DFT results

trigonal Ba2Pb2Al2O7 (P-3m1, trigonal) by r2SCAN => optical dielectric constant calculated with r2SCAN 4.00
NaCdPb (P4/nmm) by PBE => calculated electronic band gap 0.0 eV
tetragonal potassium tetrabromogallate (I4_1/a, tetragonal) by r2SCAN+rVV10 => frequency of the highest optical mode at q = 0 neglecting LO–TO splitting 272 1/cm, position of the strongest Raman peak between 120 and 400 cm⁻¹ 203 1/cm, Raman efficiency of the most intense line between 120 and 400 cm⁻¹ 262.1 10⁻⁹ per cm and steradian, total Raman dS/dΩ (non-LO modes, 120–400 cm⁻¹) 310.9 10⁻⁹ per cm and steradian, fraction of the full spectrum's integrated Raman intensity due to the strongest line from 120 to 400 cm⁻¹ 43 %
irarsite (IrAsS) (P2_13, cubic) by HSE06 => calculated minimum direct band gap 2.89 eV
Sc2Zr3Si3 (P63/mcm) by PBEsol => E_f -0.9 eV per atom
tetragonal titanium hydride by PBEsol, Reuss's bound at 300 K => Reuss lower bound on the bulk modulus at T = 300 K from GGA-PBEsol 133 GPa; vs measured: bulk modulus = 142 GPa (powder, synchrotron X-ray diffraction to 90 GPa)
Ta2Be2Si (Cmcm) by r2SCAN+rVV10 => bandwidth of hyperbolic dispersion 0.00 eV, C* 4, L* 75, a* value 1, CIELAB b* 4, smallest principal value of ħω_p 3.12 eV
CsCl-type ScMg by r2SCAN => V/N 23 Å^3/atom
TcRh2 (P-3m1) by PBEsol => ρ(300 K) for 8 nm × 8 nm wire 11.1 μΩ cm
cubic Ca3Ga2Ti3O12 (Ia-3d, cubic) by r2SCAN (remark: without LO-TO splitting) => top zone-centre optical mode 862 1/cm
rhombohedral Tl3BiTe3 (R3c, rhombohedral) by r2SCAN+rVV10 => calculated minimum direct band gap 1.16 eV
cubic CrSI (F-43m, cubic) by r2SCAN+rVV10 => effective mass of electrons 0.57 m_e